formula & symmetry & system & theory & remark & theoretical band gap E$_{g}$ [eV] & measured \\
\hline
Sr3SiO & Imma & - & B1WC & - & 0.73 & Sr3SiO (Pnma): band gap = 0.84 eV (powder, diffuse reflectance) \\
trigonal SrLaZn$_{2}$Si$_{2}$ & P$\bar{3}$m1 & (11$\bar{2}$0) surface plane, 10.5 Å thick film & HISS & - & 0.00 & - \\
tetragonal KNa$_{2}$CrO$_{4}$ & I$\bar{4}$2m & (100) surface plane, 8.6 Å thick film & r2SCAN+rVV10 & doubtful: the gap is so narrow that the bands may be crossed or inverted & 0.10 & - \\
SbSeO & C2 & sheet, 2 layers & HLE17 & - & 1.88 & - \\
CsCl2 & I4/mmm & - & r²SCAN & - & 2.68 & - \\
BaSr2In3 & P4/mmm & (101) surface, 7.7 Å film & HSE12s & - & 0.00 & - \\
LaNi2In & P63/mmc & (11-20) surface, 11.0 Å film & HSE & - & 0.00 & - \\
Au2InSn & R3m & (11-20) surface, 4.0 Å film & HISS & - & 0.00 & - \\